Computed values

At the HSE06 level, the (11-20) surface of MgCo4Ga3 [R-3m] (10.1 Å film) shows a vacuum work function of 4.37 eV. According to rVV10, the (110) surface of MgYPdAg [F-43m] (21.6 Å film) has a vacuum work function of 3.61 eV. According to PBEsol, a (110) surface slab of CoGaSc$_2$ (film thickness ~9 Å) (remark: not the ground state) has a vacuum work function of 3.57 eV. At the r2SCAN level, the (110) facet of tetragonal Au$_2$BiMg [P4/mmm, tetragonal] (film 4.8 angstroms in thickness) shows a vacuum work function of 3.86 eV. According to r²SCAN+SOC, the (100) facet of tetragonal Ga$_2$IrLaPd [P4/nmm, tetragonal] (film 4.3 angstroms in thickness) has a vacuum work function of 3.47 eV. According to r²SCAN+SOC, the (10$\bar{1}$0) facet of trigonal Hf$_2$N [P$\bar{3}$m1, trigonal] (film 13.9 angstroms in thickness) has a vacuum work function of 3.67 eV. At the LDA level, the (10$\bar{1}$1) facet of rhombohedral Ir$_4$Ni [R$\bar{3}$m, rhombohedral] (film 9.3 angstroms in thickness) shows a vacuum work function of 5.32 eV. At the HISS level, the (110) facet of orthorhombic AuLa$_2$Rh$_2$ [Cmmm, orthorhombic] (film 11.4 angstroms in thickness) shows a vacuum work function of 2.59 eV. According to HSE06, the (100) facet of tetragonal Al$_2$Sc$_2$Zn [P4/mbm, tetragonal] (film 6.5 angstroms in thickness) has a vacuum work function of 3.46 eV. According to HSE06, a (110) film of TiCo2Si (about 8 Å thick, with Ni for the outermost Co) (remark: doubtful) has a vacuum work function of 4.51 eV. In experiments on Bi2CuO4 (P4/ncc), the work function is 5.79 eV (film, UPS secondary-electron cutoff). According to LDA, the (100) facet of tetragonal Bi$_2$CuO$_4$ [I4/mmm, tetragonal] (film 3.9 angstroms in thickness) has a vacuum work function of 5.06 eV. According to r2SCAN, the (10$\bar{1}$0) facet of hexagonal Ni$_5$Pd [P$\bar{6}$2m, hexagonal] (film 15.1 angstroms in thickness) has a vacuum work function of 4.31 eV. At the MS0 level, the (110) facet of monoclinic Au$_8$Ga$_2$Mg [C2/m, monoclinic] (film 7.7 angstroms in thickness) shows a vacuum work function of 5.00 eV. At the HLE17 level, the (010) facet of orthorhombic Ir$_2$Pt [Cmcm, orthorhombic] (film 11.6 angstroms in thickness) shows a vacuum work function of 6.26 eV. At the PBEsol level, a (100) surface slab of CoMnSn$_4$ (film thickness ~10 Å) shows a vacuum work function of 4.31 eV. According to HSE06, the (111) facet of cubic Ca$_6$IrSr$_2$ [Fm$\bar{3}$m, cubic] (film 19.5 angstroms in thickness) has a vacuum work function of 2.71 eV.